Computed values

With HSE06@PBE, we obtain for a two-dimensional crystal of ordered BiSbTe₁.₅Se₁.₅ a calculated lowest direct bandgap of 1.123 eV.

In the lab, unstrained SrTe (Fm-3m) shows a smallest direct gap of 3.6 eV (optical spectroscopy). Calculations on rocksalt SrTe (space group Fm3̄m) (+1.6% biaxial strain in the (001) plane) with HSE06@PBE yield a calculated lowest direct bandgap of 3.251 eV.

With hybrid DFT (HSE06), we obtain for Mg3Se2Te (space group P3m1) (-1.5% biaxial strain in the (0001) plane) a calculated lowest direct bandgap of 2.475 eV.

With HSE06@PBE, we obtain for InAl₂N₃ (space group P3m1) (-3% uniaxial strain along [1-100], other dimensions held) a calculated lowest direct bandgap of 1.496 eV.

Calculations on ZrSi₂O₆ (space group C222) (-2.4% biaxial strain in the (001) plane) with DFT-LDA yield a calculated lowest direct bandgap of 4.948 eV.

With revPBE+D3(BJ), we obtain for ordered AlP₀.₂₅Sb₀.₂₅As₀.₅ (space group I4̄) (+2.4% biaxial strain in the (001) plane, other dimensions held) a calculated lowest direct bandgap of 1.143 eV.

Calculations on cubic CsPbBr₃ (+1.5% biaxial strain in the (111) plane) with LDA (VWN) yield a calculated lowest direct bandgap of 1.355 eV.

Experiment gives YVO4 (I41/amd) a band gap of 3.8 eV. With GW (G0W0 from PBE), we obtain for scheelite-type YVO4 (space group I41/a) a calculated lowest direct bandgap of 4.705 eV.

With rSCAN, we obtain for half-Heusler LiZnP a calculated lowest direct bandgap of 2.148 eV.

Measurements on TiO2 (anatase, I41/amd) find a smallest direct gap of 3.5 eV. Calculations on TiO₂ (space group P3₁21) with GW (G0W0 from PBE) yield a calculated lowest direct bandgap of 5.713 eV.

Calculations on a two-dimensional crystal of ordered GaTe₀.₂₅Se₀.₅S₀.₂₅ with HSE06@PBE yield a calculated lowest direct bandgap of 2.231 eV.

Calculations on ordered Hf₀.₅Ti₀.₅O₂ (space group I4̄m2) (+1.5% shear strain between [110] and [001]) with GW (G0W0 from PBE) (remark: doubtful: the cells may differ in a second way, such as a distortion that only some of them made, so their differences needn't come from the stated change) yield a calculated lowest direct bandgap of 4.595 eV.

With DFT (PBE), we obtain for Ca₂NCl (space group P3̄m1) a calculated lowest direct bandgap of 2.269 eV.

Calculations on SnFCl (space group P4/nmm) (on the lattice of PbFCl) with AM05 yield a calculated lowest direct bandgap of 2.715 eV.

As measured, WSSe (alloy, P63/mmc) has an optical gap of 1.77 eV (1 layer, micro-photoluminescence peak). With HSE06@PBE, we obtain for WSSe (space group P-3m1) a calculated lowest direct bandgap of 2.232 eV.

In the lab, GeO2 (rutile, P42/mnm) at ambient pressure shows a band gap of 4.68 eV (10 K, optical absorption). Calculations on tetragonal GeO₂ (at 6 GPa) with DFT-LDA yield a calculated lowest direct bandgap of 1.854 eV.

Calculations on ordered Ti₀.₂₅Zr₀.₇₅O₂ (space group C222) with HSEsol yield a calculated lowest direct bandgap of 4.442 eV.

Calculations on a sheet of SbP with revPBE+SOC yield a calculated lowest direct bandgap of 0.457 eV.

With rev-vdW-DF2, we obtain for ZnSc₂O₄ spinel (-2% biaxial strain in the (001) plane) a calculated lowest direct bandgap of 3.067 eV.

Calculations on ordered In₀.₁₂₅Ga₀.₆₂₅Al₀.₂₅Se (space group P3m1) with DFT-LDA yield a calculated lowest direct bandgap of 0.746 eV.

With DFT-LDA, we obtain for GeSiO4 (space group P321) a calculated lowest direct bandgap of 3.861 eV.

With GLLB-SC, we obtain for ordered Cs₀.₅Na₀.₅F (space group R3̄m) a calculated lowest direct bandgap of 10.88 eV.

With DFT (r2SCAN), we obtain for SnZrGe2Si2N8 (space group Pm) (+1.5% biaxial strain in the (010) plane) a calculated lowest direct bandgap of 2.034 eV.

Experiment gives W0.5Mo0.5SSe (alloy, P63/mmc) an optical gap of 1.74 eV (nanostructure, UV-Vis absorbance). With PBE0, we obtain for ordered W₀.₅Mo₀.₅SSe (space group P6̄m2) (at 8 GPa) a calculated lowest direct bandgap of 2.121 eV.

Calculations on Ga₂AlP₃ (space group P3m1) (on the lattice of In2AlP3) with DFT (PBEsol) yield a calculated lowest direct bandgap of 0.834 eV.

Calculations on Ge₂CO₂ (space group I4̄m2) with HSE06@PBE yield a calculated lowest direct bandgap of 2.741 eV.

Calculations on a two-dimensional crystal of YTeI (on the lattice of BiTeI) with hybrid DFT (HSE06) yield a calculated lowest direct bandgap of 3.312 eV.

With HSE06@PBE, we obtain for a sheet of SnGeO2 a calculated lowest direct bandgap of 3.050 eV.

Calculations on ordered Ga₀.₂₅Al₀.₇₅Sb₀.₅As₀.₅ (space group Amm2) with DFT (PBEsol) yield a calculated lowest direct bandgap of 0.390 eV.

Calculations on Mg₂Ge₂N₃Cl₃ (space group R3) (+3.6% biaxial strain in the (10-10) plane, other dimensions held) with hybrid DFT (HSE06) yield a calculated lowest direct bandgap of 2.879 eV.

Calculations on BaSrZr2O6 (space group Imm2) (at 4 GPa) with DFT (r2SCAN) yield a calculated lowest direct bandgap of 4.182 eV.

Calculations on ZrSnS2Se2 (space group P3m1) (+2% uniaxial strain along [1-100]) with GW (G0W0 from PBE) yield a calculated lowest direct bandgap of 1.739 eV.